Calculated properties

Task: estimate the PBEsol result for hexagonal Zr3Si3N8 (P-6).
Answer: volume 13.5 Å³ per atom

Q: What does MACE-MPA-0+D3(BJ) (machine-learned potential) give for orthorhombic ordered Sn0.25Ge0.5Si0.25O2 (Pmmm) (+1% [010] uniaxial strain)?
A: The energy relative to the unstrained cell is 1.214 meV/atom and the uniaxial stress, positive in tension is 3.905 GPa.

Q: What does SevenNet-l3i5 (machine-learned potential) give for trigonal VMoC (P3m1) (remark: without LO-TO splitting)?
A: The top optical phonon is 583 cm⁻¹.

Measurements on Ni3Sn2S2 (R-3m) at ambient pressure find a volume of 16.19 Å³/atom (diffraction).
Q: What does MACE-MPA-0 (machine-learned potential) give for shandite-type Ni3Sn2S2 (R-3m) (at p = 20 GPa)?
A: The volume is 14.0 Å³ per atom.

Task: estimate the PBE+D3(BJ) result for In2Ga2SSe3 (P3m1) (+1.5% uniaxial strain along [1-100], other dimensions held).
Answer: mean distance to the nearest neighbour 2.547 Å, shortest distance from In to its first shell of neighbours 2.624 Å and longest distance from In to its first shell of neighbours 2.629 Å

Q: What does HSE06@PBE give for a sheet of W2MoS4Se2 (+2% biaxial strain in its plane) (remark: doubtful)?
A: The ionization potential is 6.00 eV.

Task: estimate the r2SCAN result for orthorhombic BaCoF4 (Cmc21) (biaxially strained by +1% in the (001) plane, cell otherwise fixed).
Answer: net moment 0.50 μB per atom

Q: What does LDA give for HfTe2 (P-3m1)?
A: The density of states within about 0.2 eV of the Fermi level is 0.305 states/eV per atom and the mean Fermi velocity is 5.529 10⁵ m/s.

Task: estimate the MS2 result for TiVSi4 (F222).
Answer: density of states within about 0.2 eV of the Fermi level 0.320 states/eV per atom

Task: estimate the SevenNet-0 (machine-learned potential) result for rhombohedral ordered Cd0.4Zn0.6S0.6Se0.4 (R3m) (under biaxial strain of +1.6% in the (0001) plane).
Answer: energy relative to the unstrained cell 3.813 meV/atom and mean in-plane stress, positive in tension 1.570 GPa

Task: estimate the PET-OMAD-S (machine-learned potential) result for trigonal TiSi2NbC4 (P3m1) (under biaxial strain of -0.8% in the (0001) plane).
Answer: energy relative to the unstrained cell 1.776 meV/atom and mean in-plane stress, positive in tension -2.994 GPa

Task: estimate the PBE0+D3(BJ)-ATM result for trigonal Ga2AlAs2Sb (P3m1) (uniaxial ε_[11-20] = +1.5%, ε_⊥ = 0).
Answer: calculated band gap 1.16 eV

Task: estimate the PBEsol result for a sheet of HgGaSSe (biaxially strained in plane by +1%).
Answer: calculated band gap 0.00 eV

Task: estimate the revPBE+U+D3(BJ)-ATM result for Mg3ZnO4 (Pm-3m).
Answer: volume 9.5 Å³ per atom

Task: estimate the PBEsol result for matlockite-type BaFCl (at p = 1.5 GPa).
Answer: hole mass (harmonic mean over directions) 1.337 m_e

Q: What does MACE-MPA-0 (machine-learned potential) give for monoclinic Pb2SnSeTe2 (Cm) (under biaxial strain of -2.25% in the (100) plane)?
A: The volume is 32.3 Å³ per atom.

Q: What does PBEsol give for Ca2Cd2AlAs (P-6) (+1% biaxial strain in the (0001) plane)?
A: The volume is 23.3 Å³ per atom.

Task: estimate the PBE result for monoclinic ordered FeS0.5Se0.5 (P21/m).
Answer: largest spin moment on one atom 2.605 μB

Task: estimate the PBEsol result for tetragonal KGaF4 (I-4m2).
Answer: mean electron mass 0.68 electron masses

Task: estimate the r2SCAN result for tetragonal NbO2 (I41/amd) (+1% [110] uniaxial strain).
Answer: mean transverse strain -0.359 %

Q: What does PBE give for cubic CoPd3 (Pm-3m) (lattice fixed to that of Pd3Ir)?
A: The bulk modulus is 138 GPa.

In the lab, unstrained TiSe2 (P-3m1) shows a volume of 21.80 Å³/atom (diffraction).
Q: What does PBE+D3(BJ) give for 1T-TiSe2 (under biaxial strain of +1% in the (0001) plane)?
A: The volume is 20.8 Å³ per atom.

Task: estimate the PBE result for ErSmTa2Co22 (Cm).
Answer: lattice constant a 11.85 Å, lattice constant b 4.671 Å, lattice constant c 11.85 Å and β of the conventional cell 90.20 °

Task: estimate the revTPSS result for tetragonal Na5CoSO2 (P4/mmm).
Answer: largest spin moment on one atom 1.764 μB